Computed values

formula & symmetry & case & experiment & theory & result \\
\hline
Fe10Si & C2/m & (100) surface, 9.9 Å film & - & r2SCAN & net moment 2.47 μB/atom \\
triclinic Al$_{3}$Cu$_{3}$Pt$_{4}$ & P1, no. 1 & neutral Pt monovacancy (next to 3 Al, 5 Cu and 3 Pt), supercell size: 30 atoms & - & PBEsol & density of states within about 0.4 eV of the Fermi level 0.394 states/eV per atom \\
LaCr6S8 & R-3 & neutral B interstitial, 30-atom cell & - & HSE06 & density of states within about 0.4 eV of the Fermi level 0.316 states/eV per atom \\
BaAg & Pnma & (010) surface, 4.9 Å film & - & SOGGA & computed band gap 0.00 eV \\
α-iron(III) oxide & R$\bar{3}$c, no. 167 & - & - & PBEsol+DMFT & largest lasting moment of a d shell in the paramagnet 4.715 μB; largest instantaneous moment of a d shell 4.741 μB \\
tetragonal Bi$_{2}$La$_{7}$SbN$_{2}$ & I4/mmm, no. 139 & Si replacing Bi, 1/4 substitution & - & r2SCAN & substitution energy 1.28 eV \\
rhombohedral Sn$_{4}$Ni$_{3}$ & R$\bar{3}$m, no. 166 & - & Sn4Ni3 (C2/m): formation enthalpy -168 kJ/mol (solution calorimetry in liquid tin) & r2SCAN & energy of formation -0.17 eV/atom \\
tetragonal ditantalum silicide (Ta$_{2}$Si) & I4/mcm, no. 140 & Mg replacing Ta, 1/16 substitution & - & r2SCAN+SOC & substitution energy 1.63 eV \\